Q: What does HSE give for VTaCN in P31m (remark: doubtful: it includes the strain energy of another functional's geometry)?
A: The energy of formation is -0.69 eV/atom.

Task: estimate the MACE-MPA-0 (machine-learned potential) result for K2SeO4 in I4/mmm (remark: without LO-TO splitting).
Answer: top optical phonon 621 cm-1

Q: What does r2SCAN+D3(BJ) give for AgNCO in P21/m (-1% biaxial strain in the (001) plane)?
A: The volume is 14.0 Å³/atom.
As measured, unstrained AgNCO (P21/m) has a volume of 14.89 Å³/atom (diffraction).

Q: What does GGA-PBEsol give for Sn3Ge3Se4Te2 in No. 8?
A: The lattice constant a is 18.17 Å, the lattice constant b is 4.140 Å, the lattice constant c is 8.394 Å, the density is 6.159 g/cm³, the mean distance to the nearest neighbour is 2.768 Å and the β of the conventional cell is 102.0 °.

Task: estimate the r²SCAN result for PbO (plumbous oxide) in No. 87 (remark: doubtful: two programs disagree under PBEsol).
Answer: lattice thermal conductivity across the c axis at 300 K 0.594 W/(m K)
In experiments on PbO (phase not stated), the thermal conductivity is 2.77 W/(m K) (ceramic, 311 K, not fully dense, bulk density 7.98 g/cm3, high vacuum apparatus).

Task: estimate the r²SCAN result for LuAcO2Se in No. 12.
Answer: energy of formation -3.28 eV/atom

Task: estimate the r²SCAN result for Sr4Sb2O in No. 107.
Answer: lattice constant a 4.974 Å, lattice constant c 17.37 Å, density 4.712 g/cm³, mean distance to the nearest neighbour 2.866 Å, shortest distance from Sr to its first shell of neighbours 2.491 Å and longest distance from Sr to its first shell of neighbours 3.905 Å

Q: What does SevenNet-l3i5 (machine-learned potential) give for K2PF5 in No. 107?
A: The energy of formation is -2.58 eV/atom.

Task: estimate the HSE result for FeInB2O6 in No. 148 (remark: not the ground state).
Answer: energy of formation -2.13 eV/atom

Q: What does optB86b-vdW give for BaSrF2 in R-3m (+1.5% biaxial strain in the (0001) plane) (remark: doubtful)?
A: The mean Fermi velocity is 2.608 10⁵ m/s.

Q: What does HISS give for alpha-tellurium(IV) oxide (-2% biaxial strain in the (110) plane)?
A: The computed band gap is 4.66 eV.
Measurements on unstrained TeO2 (α, P41212) find an optical gap of 3.75 eV.

Q: What does DFT-LDA give for Al4PAsSb2 in No. 82?
A: The volume is 24.5 Å³/atom.

Q: What does MN15-L give for BiPtTe in No. 31 (+2.4% uniaxial strain along [001])?
A: The density of states within about 0.2 eV of the Fermi level is 0.523 states/eV per atom.

Task: estimate the AM05 result for LaY2Cu in P4mm (remark: doubtful).
Answer: mean Fermi velocity 2.382 10⁵ m/s

Q: What does AM05 give for NbTa3N4 in No. 25?
A: The computed band gap is 0.00 eV.

Q: What does r²SCAN give for Sn2HfGeO8 in No. 35?
A: The hole mass (harmonic mean over directions) is 1.635 m_e.

Task: estimate the r²SCAN result for GaPdNb in No. 42.
Answer: volume 15.5 Å³/atom

Q: What does r²SCAN give for Cd3MgS3Se in No. 8?
A: The mean electronic relative permittivity is 5.173 and the long-wavelength refractive index (mean over directions) is 2.274.

Task: estimate the GGA-PBEsol result for RuW2Nb2C5 in No. 156.
Answer: density of states within about 0.2 eV of the Fermi level 0.361 states/eV per atom, shear modulus (Hill average) 187.1 GPa, Young's modulus (Hill average) 474.9 GPa, elastic constant C11 565.9 GPa, elastic constant C12 231.1 GPa and elastic constant C13 174.9 GPa

Q: What does HSE06+D3(BJ) give for TiZrHfTe6 in No. 146?
A: The energy of formation is -0.94 eV/atom.

Task: estimate the r2SCAN+D3(BJ)-ATM result for CsIrTe2 in R-3m (+2.25% uniaxial strain along [0001]) (remark: doubtful).
Answer: mean electronic relative permittivity 10.71 and long-wavelength refractive index (mean over directions) 3.273

Task: estimate the r2SCAN+SOC result for Ga2AuPt3Mg4 in No. 5 (+3% biaxial strain in the (001) plane).
Answer: volume 18.3 Å³/atom

Q: What does r²SCAN give for AlInN2 in No. 160 (+1.6% biaxial strain in the (10-10) plane)?
A: The lowest optical phonon at the zone centre (negative if imaginary) is 142.8 cm⁻¹, the mean lattice thermal conductivity at 300 K is 73.23 W/(m K), the lattice thermal conductivity across the c axis at 300 K is 80.72 W/(m K), the lattice thermal conductivity along the c axis at 300 K is 58.25 W/(m K) and the mean lattice thermal conductivity at 300 K with a single isotope of each element is 73.93 W/(m K).

Q: What does GGA-PBEsol give for ZrNbSb in I4/mmm (+1% biaxial strain in the (100) plane) (remark: without LO-TO splitting)?
A: The top optical phonon is 243 cm-1.